DFT results

GGA-PBEsol gives Au at the Zn position (Au_Zn) (next to 6 Cu, 2 Pd and 4 Zn) in PdCu5Zn6 intermetallic [#12] (substituted fraction x = 1/18) a lattice constant a of 3.894 Å, a lattice constant b of 11.69 Å, a lattice constant c of 6.709 Å, a mean distance from the doped site to its 12 nearest neighbours of 2.691 Å and a change in volume per atom of 1.066 %.

r²SCAN predicts that Cr at the Cd position (Cr_Cd) in zinc-blende CdS (substituted fraction x = 1/16) has a lattice constant a of 5.857 Å, a mean distance from the doped site to its 4 nearest neighbours of 2.410 Å and a change in volume per atom of -1.075 %.

r²SCAN predicts that Ta at the Zn position (Ta_Zn) in Cu2ZnSnS4 (copper zinc tin sulfide) [#121] (substituted fraction x = 1/4) has a lattice constant a of 5.536 Å, a lattice constant c of 10.64 Å, a mean distance from the doped site to its 4 nearest neighbours of 2.295 Å and a change in volume per atom of 2.870 %.

r²SCAN predicts that Mg3NiIn3Ge2 (magnesium nickel indium germanide) [#189] has a lattice constant a of 7.198 Å, a lattice constant c of 3.957 Å, a density of 5.811 g/cm³, a mean distance to the nearest neighbour of 2.728 Å and a shortest distance between two atoms of 2.668 Å.

r²SCAN gives Cd substituting for Al (next to 1 Al) in Ca5Al4 [C2/m] (1 in 16) a lattice constant a of 11.08 Å, a lattice constant b of 4.853 Å, a lattice constant c of 10.81 Å, a mean distance from the doped site to its nearest neighbour of 2.705 Å and a change in volume per atom of 0.352 %.

r²SCAN gives Sc5Ir4Pd intermetallic [#123] a lattice constant a of 3.175 Å, a lattice constant c of 16.81 Å, a density of 10.78 g/cm³, a mean distance to the nearest neighbour of 2.783 Å and a shortest distance between two atoms of 2.764 Å.

r²SCAN gives TaMoNiAl [F-43m] a lattice constant a of 6.166 Å, a density of 10.27 g/cm³, a mean distance to the nearest neighbour of 2.670 Å and a shortest distance between two atoms of 2.670 Å.

r2SCAN+D3(BJ) predicts that 1T'-TaTe2 has a lattice constant a of 14.82 Å, a lattice constant b of 3.659 Å, a lattice constant c of 9.445 Å, a density of 9.104 g/cm³, a mean distance to the nearest neighbour of 2.735 Å and a β of the conventional cell of 111.3 °. Measurements on it find a = 14.76, b = 3.63, c = 9.32 Å (X-ray diffraction at room temperature, on the paper's own axes) and a density of 9.16 g/cm³ (monoclinic).